| Compound | Space group | System | Theory | Remark | Result | measured |
|---|---|---|---|---|---|---|
| Tl2ReBr6 | C2/m | Te substituting for Br (site 1 of 2), 1 in 24 | DFT (r2SCAN) | not the ground state | calculated largest energy gap near the Fermi level 0.526 eV; calculated occupied-unoccupied gap 0.526 eV | - |
| KGeO<sub>6</sub>I | P312 | - | hybrid DFT (HSE06) | - | calculated largest energy gap near the Fermi level 4.787 eV; calculated occupied-unoccupied gap 4.787 eV | - |
| CsRbTeF6 | P3 | neutral Li interstitial, 27-atom cell | hybrid DFT (HSE06) | - | calculated largest energy gap near the Fermi level 2.638 eV; calculated occupied-unoccupied gap 1.978 eV; net magnetic moment of the simulation cell (spin only) 1 μB | - |
| Ge<sub>5</sub>Si<sub>7</sub> | Pmm2 | - | DFT (PBEsol) | - | calculated largest energy gap near the Fermi level 0.337 eV; calculated occupied-unoccupied gap 0.337 eV | - |
| Sc<sub>2</sub>BiSbTe<sub>6</sub> | - | Br-on-Te substitution (BrTe) (site 1 of 6) in a sheet, 1 in 12 | DFT (LDA) | - | calculated largest energy gap near the Fermi level 0.985 eV; calculated occupied-unoccupied gap 0.000 eV | - |
| Sb<sub>6</sub>S<sub>2</sub>Se<sub>3</sub>Te<sub>4</sub> | P1 | neutral Se vacancy (VSe) (site 2 of 3), 30-atom cell | M06-2X | - | calculated largest energy gap near the Fermi level 2.137 eV; calculated occupied-unoccupied gap 2.137 eV | - |
| Si<sub>5</sub>Ge<sub>4</sub>Sn | Cm | C-on-Sn substitution (CSn), 1 in 5 | RS-DDH | - | calculated largest energy gap near the Fermi level 0.688 eV; calculated occupied-unoccupied gap 0.688 eV | - |
| PbSn<sub>2</sub>Te<sub>3</sub> | Immm | neutral Pb on the Sn site (PbSn), 30-atom cell | hybrid DFT (HSE06) | doubtful: the cells may differ in a second way, such as a distortion that only some of them made, so their differences needn't come from the stated change | calculated largest energy gap near the Fermi level 0.599 eV; calculated occupied-unoccupied gap 0.599 eV | - |
| BaMnZnSe<sub>3</sub> | Cmcm | S-on-Se substitution (SSe) (6-fold site), 1 in 18 | hybrid DFT (HSE06) | not the ground state | calculated largest energy gap near the Fermi level 2.062 eV; calculated occupied-unoccupied gap 2.062 eV; net magnetic moment of the simulation cell (spin only) 30 μB; maximum spin magnetic moment on a single atom 4.661 μB | - |
| HgZn<sub>6</sub>S<sub>5</sub>Se<sub>2</sub> | R3m | - | hybrid DFT (HSE06) | - | calculated largest energy gap near the Fermi level 1.209 eV; calculated occupied-unoccupied gap 1.209 eV | - |
| double perovskite Ba<sub>2</sub>YSbO<sub>6</sub> | - | Bi-on-Sb substitution (BiSb), 1 in 4 | DFT (LDA) | - | calculated largest energy gap near the Fermi level 2.108 eV; calculated occupied-unoccupied gap 2.108 eV | - |
| InBiS | - | Se-on-S substitution (SeS) in a sheet, 1 in 12 | hybrid DFT (HSE06) | - | calculated largest energy gap near the Fermi level 1.943 eV; calculated occupied-unoccupied gap 1.943 eV | - |
| hexagonal perovskite Ba<sub>5</sub>Ta<sub>4</sub>O<sub>15</sub> | - | Bi-on-Ta substitution (BiTa) (3-fold site), 1 in 4 | hybrid DFT (HSE06) | - | calculated largest energy gap near the Fermi level 3.349 eV; calculated occupied-unoccupied gap 3.349 eV | undoped Ba5Ta4O15 (P-3m1): band gap 3.98 eV (powder, UV-vis diffuse reflectance) |
| TlIn<sub>4</sub>I<sub>5</sub> | C2/m | - | DD-r2SCANH | - | calculated largest energy gap near the Fermi level 2.228 eV; calculated occupied-unoccupied gap 2.228 eV | - |
| Ga<sub>4</sub>Al<sub>2</sub>P<sub>3</sub>As<sub>3</sub> | P-4m2 | Se-on-P substitution (SeP) (next to 4 Ga), 8.33% Se | hybrid DFT (HSE06) | - | calculated largest energy gap near the Fermi level 1.807 eV; calculated occupied-unoccupied gap 0.000 eV | - |
| In<sub>3</sub>Al<sub>3</sub>P<sub>2</sub>As<sub>4</sub> | P3m1 | - | hybrid DFT (HSE06) | - | calculated largest energy gap near the Fermi level 1.350 eV; calculated occupied-unoccupied gap 1.350 eV | - |
| Sn<sub>2</sub>OF<sub>5</sub> | C2/m | - | hybrid DFT (HSE06) | - | calculated largest energy gap near the Fermi level 3.321 eV; calculated occupied-unoccupied gap 3.321 eV | - |
| Cd<sub>3</sub>ZnO<sub>4</sub> | Pmn2<sub>1</sub> | Au-on-Cd substitution (AuCd) (site 1 of 2), 1 in 12 | hybrid DFT (HSE06) | - | calculated largest energy gap near the Fermi level 1.080 eV; calculated occupied-unoccupied gap 1.080 eV; net magnetic moment of the simulation cell (spin only) 1 μB; maximum spin magnetic moment on a single atom 0.335 μB | undoped Cd3ZnO4 (alloy, Fm-3m): optical gap 2.8 eV |
| TiSn3S7Se | R3m | Bi substituting for Sn, 1 in 6 | hybrid DFT (HSE06) | doubtful | calculated largest energy gap near the Fermi level 0.583 eV; net magnetic moment of the simulation cell (spin only) 0.000 μB; maximum spin magnetic moment on a single atom 0.000 μB | - |
| perovskite SrSnO<sub>3</sub> | Pnma | S-on-O substitution (SO) (5-fold site), 8.33% S | GW (G0W0 from r2SCAN) | - | calculated largest energy gap near the Fermi level 3.016 eV; calculated occupied-unoccupied gap 3.016 eV | undoped SrSnO3 (perovskite, Pnma): optical gap 4.06 eV |
| SrV2P4O14 | P-1 | - | DFT (PBEsol) | - | calculated largest energy gap near the Fermi level 2.491 eV; calculated occupied-unoccupied gap 0.000 eV | - |
| SnS<sub>2</sub> | Fd-3m | - | DD-PBE0 | - | calculated largest energy gap near the Fermi level 2.182 eV; calculated occupied-unoccupied gap 2.182 eV | SnS2 (hexagonal, P-3m1): band gap 2.3 eV |
| PH<sub>4</sub>I | P4/nmm | Ge-on-P substitution (GeP), 1 in 8 | DD-r2SCANH | doubtful: the k-mesh, or the interpolation on it, may be too coarse | calculated largest energy gap near the Fermi level 5.183 eV | - |
| hexagonal YInO<sub>3</sub> | P6<sub>3</sub>cm | Hf-on-Y substitution (HfY) (site 2 of 2), 1 in 6 | DFT (PBEsol) | - | calculated largest energy gap near the Fermi level 1.983 eV; calculated occupied-unoccupied gap 0.000 eV | undoped YInO3 (P63cm): band gap 3.8 eV (powder, diffuse reflectance edge) |
| SnGe<sub>3</sub>SeTe<sub>3</sub> | Pm | Pb-on-Sn substitution (PbSn), 1 in 4 | vdW-DF2 | - | calculated largest energy gap near the Fermi level 0.608 eV; calculated occupied-unoccupied gap 0.608 eV | - |
| Mg2RhBiO6 | R3 | - | r2SCAN+D3(BJ) | - | calculated largest energy gap near the Fermi level 0.890 eV; calculated occupied-unoccupied gap 0.169 eV | - |
| scheelite-type ZrSiO<sub>4</sub> | - | H-on-O substitution (HO), 1 in 16 | optPBE-vdW | - | calculated largest energy gap near the Fermi level 3.394 eV; calculated occupied-unoccupied gap 0.361 eV | undoped ZrSiO4 (I41/amd): band gap 7.1 eV (estimate from synchrotron-excited luminescence spectra) |
| ScIn<sub>6</sub>GaN<sub>8</sub> | C2/m | neutral N vacancy (VN) (site 3 of 4), 32-atom cell | DFT (r2SCAN) | doubtful | calculated largest energy gap near the Fermi level 0.291 eV | - |
| AlBNP | Pmc2<sub>1</sub> | - | AM05 | - | calculated largest energy gap near the Fermi level 0.759 eV; calculated occupied-unoccupied gap 0.759 eV | - |
| In<sub>4</sub>Al<sub>3</sub>P<sub>3</sub>As<sub>4</sub> | P1 | - | HISS | - | calculated largest energy gap near the Fermi level 1.589 eV; calculated occupied-unoccupied gap 1.589 eV | - |
| B<sub>6</sub>N<sub>5</sub>P | Pmm2 | neutral P vacancy (VP), 48-atom cell | hybrid DFT (HSE06) | - | calculated largest energy gap near the Fermi level 2.939 eV; calculated occupied-unoccupied gap 0.000 eV | - |
| CsNaSb | I4/mmm | Si substituting for Sb, 1 in 10 | DFT (r2SCAN) | - | calculated largest energy gap near the Fermi level 0.295 eV; calculated occupied-unoccupied gap 0.000 eV | - |